Simulation summary

Hg₂MgSe₄Zn in R3m, No. 160, on the lattice of MgHg2ZnS4 by PET-OMAD-S (machine-learned potential) -> frequency of the lowest Γ-point optical mode (negative values denote imaginary frequencies) -29.62 cm-1
NbRh in P2/m, No. 10 by r2SCAN meta-GGA -> shortest Rh–neighbor distance in the first coordination shell 2.732 Å, largest Rh–ligand distance in the first coordination shell 2.912 Å
Co₂P₂Y in I4/mmm, No. 139, -1.6% biaxial strain in the (100) plane by SevenNet-l3i5 (machine-learned potential) -> ΔE vs. the undeformed cell 6.611 meV per atom, mean biaxial stress (tension positive) -4.942 GPa
Sc2ZrZnCu2Al3 in Amm2 by HSE06 hybrid DFT -> V/N 17 Å^3/atom
In₃PSb₂ in Pmm2, No. 25 by HSE06 hybrid DFT (remark: doubtful: it includes the strain energy of another functional's geometry) -> formation energy per atom -0.2 eV per atom
anatase (O₂Ti), +4.5% shear strain between [001] and [100] by r2SCAN meta-GGA -> one-third of the trace of the high-frequency dielectric tensor 6.019, mean long-wavelength refractive index 2.453; vs lab value: unstrained O2Ti (anatase, I41/amd): electronic permittivity = 6.25 (single crystal, from square of refractive index), refractive index = 2.6 (at 589 nm, single value)
ZnSiN2 in R-3m by WC -> computed bandgap 2.2 eV
Nb₃Ta₂W in Cm, No. 8 by HSE12s -> computed bandgap 0.0 eV
VSi in P213 by HSE06 hybrid DFT -> density of states within about 0.2 eV of the Fermi energy 0.297 states/eV per atom
TiAuAl in F-43m, on the lattice of HfAuAl by evGW0@r2SCAN -> computed bandgap 0.8 eV
BaSr3Ti4O12 in P4/mmm by WC -> computed Eg^dir 2.063 eV; vs lab value: Ba0.25Sr0.75TiO3 (alloy, Pm-3m): band gap = 3.4 eV (film, UV-vis spectrophotometry)
MgPtRhSc in F4̄3m, No. 216 by r2SCAN meta-GGA -> V/N 16 Å^3/atom
AlCa₄Zn in P4/mmm, No. 123 by PET-OMat-S (machine-learned potential) (remark: without LO-TO splitting) -> ω_max(Γ) 203 cm-1
Se₂Zr in R3m, No. 160 by GFN1-xTB (tight binding) (remark: doubtful: it relaxed to a cell whose proportions differ from the given one's by over 8%) -> density of states within about 0.2 eV of the Fermi energy 1.322 states/eV per atom, average Fermi velocity 0.419 10⁵ m/s
AgSiSr in I4̄m2, No. 119 by rev-vdW-DF2 -> V/N 25 Å^3/atom
Au₃Ti₂ in C2/m, No. 12 by MACE-MPA-0 (machine-learned potential) -> V/N 17 Å^3/atom
CoLa₂Sn in R3m, No. 160, +0.8% biaxial strain in the (11-20) plane by DFT-LDA -> V/N 25 Å^3/atom
BiS₂ in P1̄, No. 2, on the lattice of BiSe2 by rVV10 -> frequency of the lowest Γ-point optical mode (negative values denote imaginary frequencies) 29.27 cm-1
pyrochlore Lu₂O₇V₂ in Fd3̄m, No. 227, +1.2% uniaxial strain along [110] by r2SCAN+D3(BJ) -> density of states within about 0.4 eV of the Fermi energy 0.217 states/eV per atom, spin polarization near the Fermi level 99.97 %, largest on-site spin moment 0.886 μ_B, ΔE vs. the undeformed cell 1.164 meV per atom, uniaxial stress σ (positive in tension) 2.814 GPa; vs lab value: unstrained Lu2O7V2 (Fd-3m): ordered moment = 0.95 μB (powder, for V, 5 K, SQUID saturation moment per V)
Bi₂Co₂TiV in P4̄m2, No. 115 by r2SCAN meta-GGA (remark: doubtful) -> V/N 18 Å^3/atom
Ba2Sr3Pd in Immm, -1.6% biaxial strain in the (001) plane by r2SCAN+SOC -> V/N 50 Å^3/atom
MgSc2SiN4 in I-42m by DFT-LDA -> V/N 12 Å^3/atom
Ag₂CdGeSeTe₃ in Cm, No. 8, +2% uniaxial strain along [100], other dimensions held by SG4 -> computed bandgap 0.0 eV
BrCl₅Cs₂Po in I4mm, No. 107 by r2SCAN meta-GGA -> hole effective mass mh* harmonically averaged over directions 2.197 mₑ, maximum zone-centre vibrational frequency of the computational cell 275.6 cm-1, ΔE_mix vs. Fm3̄m Cs₂PoBr₆ and Fm3̄m Cs₂PoCl₆ 2.598 meV per atom
Ta₅Zr in Cmmm, No. 65 by rev-vdW-DF2 -> density of states within about 0.2 eV of the Fermi energy 1.528 states/eV per atom
AuBaSbSr in F4̄3m, No. 216 by EV93 -> electron effective mass 0.18 mₑ
BaMg₂P₄Sr₃ in Cm, No. 8 by WC -> computed bandgap 1.1 eV
BeS in P4₂/mnm, No. 136 by PBEsol on HSE06 bands + spin-orbit coupling -> hole mobility within the (001) plane at 300 K 124.2 cm²/Vs, hole mobility along the c axis at 300 K 81.12 cm²/Vs, hole mobility along the stress direction at 300 K 81.12 cm²/Vs, 300 K mobility of holes averaged over directions perpendicular to the stress 124.2 cm²/Vs
FrLuS₂ in P6₃/mmc, No. 194 by r2SCAN+D3(BJ) -> electron effective mass 0.43 mₑ
scheelite-type O₄VY in I4₁/a, No. 88 by PET-OMat-S (machine-learned potential) -> V/N 12 Å^3/atom; vs lab value: O4VY (I41/amd): volume = 13.28 Å³/atom (diffraction)
AgSnTi in P6₃/mmc, No. 194 by r2SCAN meta-GGA -> ρ(300 K) 72 μΩ-cm
Ba2LuAgO4 in P4/mmm by MACE-MPA-0+D3(BJ) (machine-learned potential) -> formation energy per atom -2.6 eV per atom